First-principles data

When jadarite (NaLiHSiB3O8) is calculated with r2SCAN+D3, the K_0 is 58 GPa.

When pyrochlore lanthanum hafnate in Fd-3m, No. 227 is calculated with vdW-DF3-opt2, the calculated energy gap is 4.2 eV. Experimentally, La2Hf2O7 (Fd-3m) has a band gap of 5.6 eV (film, photoconductivity).

We ran r²SCAN on ThO2 (thoria) in Fm-3m, No. 225 and found that its rigidity modulus μ of the isotropic aggregate is 93.9 GPa, its tensile modulus (isotropic) is 244 GPa, its isotropic Poisson ratio ν is 0.297, its stiffness matrix element C11 is 372 GPa, its stiffness matrix element C12 is 114 GPa and its stiffness matrix element C13 is 114 GPa. Experimentally, ThO2 (Fm-3m) has a shear modulus of 100 GPa (fluorite), a Young's modulus of 240 GPa (cubic), a Poisson's ratio of 0.29 (ceramic, 298 K, extrapolated to zero porosity), a C11 of 367 GPa (cubic, single crystal, 298 K) and a C12 of 106 GPa (fluorite, single crystal).

When PrRu4P12 in Im-3 is calculated with LDA, the stiffness matrix element C33 is 330 GPa, the stiffness matrix element C44 is 110 GPa and the stiffness matrix element C66 is 110 GPa.

When rock-salt ytterbium monoselenide in Fm-3m, No. 225 is calculated with LAK, the ΔH_f is -2.1 eV per atom. In experiments on it, the formation enthalpy is -443.9 kJ/mol (298 K, mean of second and third law, EuSe thermal functions used, Knudsen weight loss).

We ran HSE06, corrected for spin-orbit coupling on L12 Fe3Pt in Pm-3m, No. 221 and found that its ΔH_f is -0.3 eV per atom.

We ran r2SCANh on CoF2 in P42/mnm and found that its calculated energy gap is 3.7 eV.

When PdGa in P213, No. 198 is calculated with vdW-DF3-opt2, the atomic volume is 15 A^3/atom. When it is measured, the volume is 14.68 Å³/atom (295 K, diffraction).